DFT results

r2SCAN+rVV10 predicts that Rb2CdInBr5 [Cmc21] has a V/N of 35.3 Å3/atom.
r2SCAN+rVV10 predicts that Ge2 P2 S6 [Pc] has a V/N of 22.8 Å3/atom.
DFT (r2SCAN) gives Fe3 Ni12 Ti1 [P4/mmm] a V/N of 11.0 Å3/atom.
DFT (r2SCAN) predicts that CaAgZn11 [C2/m] has a V/N of 15.7 Å3/atom.
r2SCAN+U predicts that Sr2FeNbO6 [Fm-3m] has a V/N of 12.6 Å3/atom.
DFT (r2SCAN) predicts that Ga1 Hf3 Mn8 [P3m1] has a V/N of 15.3 Å3/atom.
r2SCAN+rVV10 predicts that F4 H6 N2 Sn1 [P21/c] has a V/N of 9.0 Å3/atom.
DFT (r2SCAN) gives Ca5 Ga2 Mg2 [Cmce] a V/N of 31.1 Å3/atom.
DFT (r2SCAN) gives Ra2GdAmO6 [Fm-3m] a V/N of 17.1 Å3/atom.
DFT (r2SCAN) gives Ba2Cu2NpS5 [C2/m] a V/N of 23.4 Å3/atom.
DFT (r2SCAN) predicts that Li2 Sn2 Zn1 [I41/amd] has a V/N of 20.3 Å3/atom.
DFT (r2SCAN) gives Au1 Co2 Hf1 [P4/mmm] a V/N of 14.2 Å3/atom.
DFT (r2SCAN) predicts that Ag1 Ti1 Zn6 [Amm2] has a V/N of 14.9 Å3/atom.
DFT (r2SCAN) predicts that Mn2 Pt5 Rh1 [Pbam] has a V/N of 14.7 Å3/atom.
r2SCAN+rVV10 predicts that Ta2MoTe6 [C2/m] has a V/N of 27.0 Å3/atom.
DFT (r2SCAN) gives Nb3 Zn1 [Pm-3n] a V/N of 17.1 Å3/atom.
r2SCAN+rVV10 gives ordered Mg0.5Hg0.5Se [C2/m] a V/N of 24.3 Å3/atom.
DFT (r2SCAN) gives H10 Mg3 Ra2 [C2/m] a V/N of 13.4 Å3/atom.
DFT (r2SCAN) predicts that Pd6Au2B [Fm-3m] has a V/N of 14.8 Å3/atom.
DFT (r2SCAN) predicts that ordered Mg0.5Hg0.5S [P3m1] has a V/N of 24.3 Å3/atom.
DFT (r2SCAN) predicts that Ca2 S3 Sc1 [P-3m1] has a V/N of 20.9 Å3/atom.
DFT (r2SCAN) gives Al7 Pd16 Zr6 [Fm-3m] a V/N of 16.1 Å3/atom.
DFT (r2SCAN) predicts that Ca5 Pd1 Zn4 [P4/mmm] has a V/N of 23.7 Å3/atom.
DFT (r2SCAN) gives Rh6ZnAl5 [Cmmm] a V/N of 13.2 Å3/atom.
r2SCAN+rVV10 predicts that Al2 As4 Ba1 Sr2 [C2/m] has a V/N of 29.1 Å3/atom.
r2SCAN+rVV10 predicts that C5H6BrClN4 [C2/c] has a V/N of 10.8 Å3/atom. Experimentally, it has a volume of 11.18 Å³/atom (120 K, diffraction).
DFT (r2SCAN) predicts that In1 La2 Li1 S5 [Cmc21] has a V/N of 22.3 Å3/atom.
r2SCAN+rVV10 gives F2 H5 In1 N2 [P21/c] a V/N of 8.8 Å3/atom.
r2SCAN+rVV10 predicts that (C4H8O2S2)(C4H6O4) [P-1] has a V/N of 8.8 Å3/atom. When it is measured, the volume is 9.25 Å³/atom (120 K, diffraction).
r2SCAN+rVV10 gives InSCl [P21/c] a V/N of 24.5 Å3/atom.
DFT (r2SCAN) predicts that Ag1 As1 Ca1 [P63mc] has a V/N of 22.1 Å3/atom. In experiments on Ag1 As1 Ca1 (P-62m), the volume is 21.32 Å³/atom (diffraction).
DFT (r2SCAN) predicts that Al6 Ca1 Ni1 [P4/mmm] has a V/N of 18.3 Å3/atom.